crystal; symmetry; case; functional; remark; result; observed
Ge2Sb4SeTe7; Cm; -; r2SCAN+rVV10; -; "shortest distance from Te to its first shell of neighbours 2.809 Å; longest distance from Te to its first shell of neighbours 3.325 Å"; -
AlGa2B3N6; No. 156; -; MACE-MPA-0 (machine-learned potential); doubtful: it includes the strain energy of another functional's geometry; formation energy -0.4 eV per atom; -
TiHf3O8; No. 115; -; PBEsol; -; theoretical smallest direct gap 2.306 eV; -
Ti3HfC3N; No. 160; -; GFN1-xTB (tight binding); -; elastic constant C44 120.8 GPa; -
PbAl2SrO6; No. 44; -; MACE-MPA-0 (machine-learned potential); -; formation energy -2.4 eV per atom; -
Sn7Ir5; No. 107; +3% uniaxial strain along [001], other dimensions held; LDA; doubtful; density of states within about 0.4 eV of the Fermi level 0.392 states/eV per atom; -
NbVSi4; No. 12; -; AM05; doubtful: it includes the strain energy of another functional's geometry; formation energy -0.6 eV per atom; -
laffittite (HgAgAsS3); -; -1.6% biaxial strain in the (010) plane; r2SCAN; -; volume 22 Å³ per atom; unstrained HgAgAsS3 (Cc): volume 21.86 Å³/atom (diffraction)
PtBrCl; No. 9; +0.5% biaxial strain in the (010) plane; LDA; -; mean electron effective mass 0.58 electron masses; -
C; -; ultrathin sheet, +1.5% uniaxial strain in its plane, at right angles to a shortest lattice vector; SCC-DFTB+LJ (tight binding); -; "energy relative to the unstrained cell 7.144 meV/atom; uniaxial stress, positive in tension 5.716 N/m"; -
BiAgPCl; No. 31; +0.75% uniaxial strain along [100]; PBE0; -; theoretical band gap 1.6 eV; -
CuLaOSe; No. 129; -1% biaxial strain in the (110) plane; PBEsol; -; theoretical smallest direct gap 1.466 eV; unstrained CuLaOSe (P4/nmm): band gap 2.8 eV (direct)
Al3CuNiRh; No. 99; -; PET-OMat-S (machine-learned potential); -; bulk modulus 150 GPa; -
MoIrCoNi; Pmmm; -; PBEsol; -; "density of states within about 0.2 eV of the Fermi level 1.092 states/eV per atom; mean Fermi velocity 2.418 10⁵ m/s"; -
Na6AsPS4Se4; No. 1; +1% biaxial strain in the (001) plane, other dimensions held; PBEsol; -; theoretical smallest direct gap 1.026 eV; -
tetragonal ZrO2; -; at 6 GPa; r2SCAN; -; volume 11 Å³ per atom; ZrO2 (P42/nmc) at ambient pressure: volume 11.16 Å³/atom (diffraction)